Computed values

Formula & Space group & System & Method & Remark & Theoretical band gap [eV] & experiment \\
\hline
NbNiO$_6$V & P1 & - & DD-RSH-CAM & - & 3.98 & - \\
HfNb$_2$ & Cmcm & lattice fixed to that of TiNb$_2$ & HISS & - & 0.00 & - \\
Cd$_2$MgS$_2$Te & Imm2 & - & PBEsol & - & 1.00 & - \\
Al$_2$GaInN$_4$ & I$\bar{4}$2m & +2.4% (001) biaxial strain, out-of-plane dimension fixed & HSE03 & - & 2.63 & - \\
Pt$_3$Ta & Pm$\bar{3}$m & - & r2SCAN+rVV10 & - & 0.00 & - \\
Al$_2$As$_3$In$_3$Sb$_2$ & R3m & (10$\bar{1}$0) plane strained biaxially by -1.5% & HSE12s+SOC & doubtful: so small a gap may close between the k-points & 0.07 & - \\
Ca2In2Se5 & P-3m1 & - & M06-SX & - & 1.30 & - \\
ZrTiPd & Cmcm & - & LDA & - & 0.00 & - \\
AlCuTe$_2$ & Pm & at a pressure of 0.5 GPa & HSE06+D3 & doubtful & 1.41 & AlCuTe2 (I-42d) at ambient pressure: band gap 2.06 eV (approximate) \\
HgCd3STe3 & R3m & - & HSE06 & - & 0.61 & - \\
AlGaNiZn & F$\bar{4}$3m & - & optB88-vdW & - & 0.00 & - \\
Cu$_2$Sc$_3$Zn$_3$ & P$\bar{6}$2m & lattice fixed to that of Sc$_3$Pd$_2$Zn$_3$ & HSE12s & - & 0.00 & - \\
Al$_2$GaN$_3$ & Imm2 & at a pressure of 5 GPa & HSE06 & - & 4.53 & Al2GaN3 (alloy, P63mc): band gap 4.87 eV (film, optical transmittance and reflectance) \\
NiRu$_2$Ti & P4/mmm & - & LDA & - & 0.00 & - \\
As5P3 & P3m1 & +1% uniaxial strain along [11-20] & HSE06+D3(BJ) & - & 0.00 & - \\
BiOSbSr$_4$ & I4mm & - & HSE06 & - & 1.57 & - \\
BC$_4$CuN$_4$ & P$\bar{4}$3m & - & HSE06 & - & 4.85 & - \\
Ga5PAs2Sb2 & Imm2 & - & HSE06 & - & 0.93 & - \\
Ca$_3$OSi & Imma & -1.2% axial strain in the [010] direction & ωB97X & - & 3.97 & unstrained Ca3OSi (Imma): band gap 0.87 eV (powder, diffuse reflectance) \\
CSi & C2/m & -3.6% axial strain in the [100] direction & LDA & doubtful: the gap is so narrow that the bands may be crossed or inverted & 0.10 & unstrained CSi (4H, P63mc): band gap 3.25 eV (298 K) \\
AlSF & P4/nmm & - & GAM & - & 0.00 & - \\
SeSn$_6$Te$_5$ & C2/m & lattice fixed to that of Pb$_6$SeTe$_5$ & r2SCAN & - & 0.25 & - \\
Ga$_3$Ru$_4$Zr & P4/mmm & - & TM & - & 0.00 & - \\
MoN$_2$Ti & P$\bar{6}$ & - & HSE06 & - & 0.00 & - \\
Se2Br & C2/m & - & M06-SX & - & 1.71 & - \\
Cu$_3$InPd$_2$ & P4/mmm & lattice fixed to that of Pd$_2$AgCu$_3$ & r2SCAN+SOC & - & 0.00 & - \\
CoCuTi2 & Imm2 & - & r2SCAN & - & 0.00 & - \\
AgF$_6$IrRb$_2$ & Fm$\bar{3}$m & - & ωB97X & - & 9.18 & - \\
KErPo2 & #194 & - & HSE06 & doubtful & 1.73 & - \\
chalcopyrite BCuSe$_2$ & - & - & SOGGA11-X & - & 4.33 & - \\
Mg$_4$PbSeTe$_4$ & I4/mmm & at a pressure of 4 GPa & HSE06 & - & 0.85 & - \\
AgAuPt$_2$Zr$_8$ & I4/mmm & -2.4% (100) biaxial strain, out-of-plane dimension fixed & HSE06 & - & 0.00 & - \\